Calculated properties

According to GGA-PBEsol, trigonal zinc arsenide in P-3m1 has a V/N of 17.9 Å³/atom. In the lab, Zn3As2 (Pn-3m) shows a volume of 19.61 Å³/atom (diffraction).

According to EAM (force field), monoclinic Co4PdPt3 in Cm has a V/N of 12.7 Å³/atom.

According to AM05, monoclinic CsH3Cd2S2O10 in C2/m has a V/N of 13.2 Å³/atom.

At the r²SCAN level, rhombohedral mercuric selenide in R3m shows a V/N of 29.7 Å³/atom. In experiments on HgSe (F-43m), the volume is 28.07 Å³/atom (diffraction).

According to r²SCAN+D4, monoclinic C6H4N2O in P2_1/c (at 0.5 gigapascals) has a V/N of 9.9 Å³/atom. Measurements on C6H4N2O (P21/c) at ambient pressure find a volume of 10.66 Å³/atom (295 K, diffraction).

According to GGA-PBEsol, trigonal Nb3Co2RuSi3 in P3m1 has a V/N of 15.4 Å³/atom.

At the r²SCAN level, rhombohedral CdTlN3O6 in R3 shows a V/N of 13.9 Å³/atom. Measurements on it find a volume of 14.07 Å³/atom (diffraction).

According to SevenNet-0+D3(BJ) (machine-learned potential), monoclinic beryllium diphosphide in P2_1/c (at 5 gigapascals) has a V/N of 14.9 Å³/atom.